With SevenNet-0 (machine-learned potential), we obtain for tetragonal Bi2VSr in I4/mmm (remark: without LO-TO splitting) a top zone-centre optical mode of 175 1/cm.

In experiments on unstrained MgO (Fm-3m), the Young's modulus is 300 GPa (298 K). In experiments on unstrained MgO (cubic, Fm-3m), the shear modulus is 128 GPa (polycrystal, 293 K). Calculations on B4 magnesium monoxide (using the ZnO cell parameters) with PBEsol yield a VRH shear modulus G of 49.01 GPa, a modulus of elasticity (Hill average) of 130.0 GPa, an elastic tensor component C11 of 198.9 GPa, an elastic tensor component C12 of 102.4 GPa and an elastic tensor component C13 of 86.44 GPa.

Calculations on Ta3SnS6 in P63/mcm with PBEsol yield a formation energy per atom of -1.1 eV per atom.

With PBE, we obtain for monoclinic Cu4AgRh in Cm an avg. NN distance at the Rh site (12 neighbors) of 2.683 Å.

Experimentally, Pt (Fm-3m) has a C44 of 76 GPa (fcc). With PBEsol, we obtain for cubic platinum (Pt) in Fm-3m an elastic tensor component C44 of 78.34 GPa.

Calculations on cubic Ca3GeAs in Pm-3m with PBE yield a formation energy per atom of -0.5 eV per atom.

Calculations on Ti2Ta2Ru5Al in Amm2 with MACE-MPA-0 (machine-learned potential) (remark: without LO-TO splitting) yield a top zone-centre optical mode of 313 1/cm.

As measured, unstrained In0.5Ga0.5P (alloy, F-43m) has a band gap of 1.9 eV (295 K). Calculations on tetragonal ordered In0.5Ga0.5P in P-4m2 (using the InGaAs2 cell parameters) with r2SCAN yield a calculated VBM–CBM gap of 0.7 eV.